{"compound": "HfTi3C3Si", "space_group": "R3m", "method": "DFT-PBEsol", "density of states within about 0.2 eV of the Fermi level [states/eV per atom]": 0.282}
{"compound": "potassium cyanide (KCN)", "space_group": "Cc", "system": "external pressure of 2 GPa", "method": "mTASK", "calculated smallest direct gap [eV]": 7.320}
{"compound": "WIn6O12", "space_group": "R-3", "system": "+1.2% strain applied along the [0001] axis", "method": "PET-OMAD-S (machine-learned potential)", "energy relative to the unstrained cell [meV/atom]": 1.034, "uniaxial stress, positive in tension [GPa]": 2.216}
{"compound": "SnReS4", "space_group": "C2/m", "system": "at 2 GPa", "method": "rVV10", "volume [Å³/atom]": 20.2}
{"compound": "Pd3CuO", "space_group": "Pm-3m", "method": "DFT-HSE06", "calculated band gap [eV]": 0.00}
{"compound": "SnHgLi2S2Te2", "space_group": "C2", "system": "+5.4% [010]/[001] shear strain", "method": "DFT-HSE06", "calculated band gap [eV]": 1.86}
{"compound": "CoFe3Mn", "space_group": "I4mm", "system": "cell parameters taken from MnFe3Pt", "method": "DFT-PBEsol", "largest spin moment on one atom [μB]": 2.682}
{"compound": "Ni6PdPt2Fe3", "space_group": "Pmm2", "method": "HSE12s", "remark": "doubtful: the cell isn't fully relaxed", "density of states within about 0.4 eV of the Fermi level [states/eV per atom]": 0.261, "spin polarisation near the Fermi level [%]": -25.46, "largest spin moment on one atom [μB]": 3.732}
{"compound": "Ag7LuO12", "space_group": "Im-3", "method": "DFT-HSE06", "density of states within about 0.4 eV of the Fermi level [states/eV per atom]": 0.214}
{"compound": "PbCdTl2S4", "space_group": "I-42m", "method": "DFT-HSE06", "calculated smallest direct gap [eV]": 1.528, "hole mass (harmonic mean over directions) [m_e]": 0.534}
{"compound": "IrTiSr2O6", "space_group": "C2/m", "method": "DFT-r2SCAN", "density [g/cm³]": 7.046, "mean distance to the nearest neighbour [Å]": 2.084, "lattice constant a [Å]": 9.603, "lattice constant b [Å]": 5.538, "lattice constant c [Å]": 5.557, "β of the conventional cell [°]": 125.4}
{"compound": "CdSn3S2Se2", "space_group": "R-3m", "method": "DFT-r2SCAN", "remark": "doubtful: the gap is so narrow that the bands may be inverted", "hole mass (harmonic mean over directions) [m_e]": 0.377}
{"compound": "RuCr3Mo2Mn2", "space_group": "Pmmm", "system": "external pressure of 9 GPa", "method": "DFT-PBEsol", "volume [Å³/atom]": 12.2}
{"compound": "Na2H11PO8", "space_group": "Pmn21", "method": "CAM-B3LYP", "calculated smallest direct gap [eV]": 10.39}
{"compound": "Al8PAs5Sb2", "space_group": "R3m", "method": "PET-OMat-S (machine-learned potential)", "remark": "without LO-TO splitting", "highest zone-center phonon frequency [cm-1]": 424}
{"compound": "Al2SbBi", "space_group": "R-3m", "method": "DFT-HSE06", "density of states within about 0.2 eV of the Fermi level [states/eV per atom]": 0.427, "mean Fermi velocity [10⁵ m/s]": 9.408}
{"compound": "TaZrHfSe6", "space_group": "P3m1", "system": "biaxially strained by +1% in the (0001) plane", "method": "HSE06+D3(BJ)", "density of states within about 0.2 eV of the Fermi level [states/eV per atom]": 0.239}
{"compound": "Ni3Pd3Fe2", "space_group": "Pmmm", "method": "r²SCAN+rVV10", "density of states within about 0.2 eV of the Fermi level [states/eV per atom]": 0.598, "spin polarisation near the Fermi level [%]": -55.04, "shear modulus (Hill average) [GPa]": 86.62, "Young's modulus (Hill average) [GPa]": 227.4, "largest spin moment on one atom [μB]": 3.410, "orbital moment of the most magnetic element [μB]": 0.049}
{"compound": "Li2CN2", "space_group": "I4/mmm", "system": "+1% biaxial strain in the (001) plane, other dimensions held", "method": "DFT-PBEsol", "hole mass (harmonic mean over directions) [m_e]": 1.122, "energy relative to the unstrained cell [meV/atom]": 0.502, "mean in-plane stress, positive in tension [GPa]": 0.902}
{"compound": "HfYNO2", "space_group": "I2_12_12_1", "method": "MS2", "remark": "doubtful: it includes the strain energy of another functional's geometry", "formation energy [eV/atom]": -2.86}
{"compound": "InMn3Zr2", "space_group": "R-3m", "system": "external pressure of 5 GPa", "method": "optPBE-vdW", "volume [Å³/atom]": 15.7}
{"compound": "AlPt2Mn", "space_group": "Cmmm", "system": "biaxially strained by +1% in the (010) plane", "method": "DFT-PBEsol", "remark": "not the ground state", "longest distance from Pt to its first shell of neighbours [Å]": 2.871, "strain normal to the (010) plane [%]": -1.140}
{"compound": "Pt7Co2", "space_group": "Fmmm", "method": "DFT-PBEsol", "longitudinal speed of sound in a polycrystal [km/s]": 4.645, "transverse speed of sound in a polycrystal [km/s]": 2.375, "elastic Debye temperature [K]": 327.3}
{"compound": "FrKNaSb", "space_group": "P-3m1", "method": "DFT-PBEsol", "volume [Å³/atom]": 41.7}
{"compound": "In2Ag4Ca3", "space_group": "C2/m", "method": "SevenNet-l3i5 (machine-learned potential)", "shear modulus (Hill average) [GPa]": 15.37, "Young's modulus (Hill average) [GPa]": 41.38, "Poisson's ratio (Hill average)": 0.346, "longitudinal speed of sound in a polycrystal [km/s]": 3.359, "transverse speed of sound in a polycrystal [km/s]": 1.629, "elastic Debye temperature [K]": 186.7}
{"compound": "Heusler SnCo2Mn", "observed": "volume = 13.57 Å³/atom (diffraction)", "method": "DFT-PBEsol", "volume [Å³/atom]": 12.9}
{"compound": "ordered Ga0.5In0.5As", "space_group": "Pmc2_1", "method": "DFT-PBEsol", "formation energy [eV/atom]": -0.25}
{"compound": "NbCrBa2O6", "space_group": "Fm-3m", "system": "+0.8% strain applied along the [111] axis", "method": "r²SCAN+rVV10", "remark": "not the ground state", "net magnetic moment [μB/atom]": 0.30}
{"compound": "FeRuTiGe", "space_group": "F-43m", "method": "rev-vdW-DF2", "formation energy [eV/atom]": -0.58}
{"compound": "Fe3N2", "space_group": "R-3c", "method": "SevenNet-0 (machine-learned potential)", "bulk modulus [GPa]": 176}
{"compound": "MoWGe4", "space_group": "Cmmm", "system": "at 12 GPa", "method": "TPSS", "density of states within about 0.2 eV of the Fermi level [states/eV per atom]": 0.188}
{"compound": "ordered Mo0.5W0.5N2", "space_group": "P-6m2", "system": "biaxially strained by +3% in the (11-20) plane", "method": "CHGNet 0.3.0 (machine-learned potential)", "energy relative to the unstrained cell [meV/atom]": 16.80, "mean in-plane stress, positive in tension [GPa]": 9.172}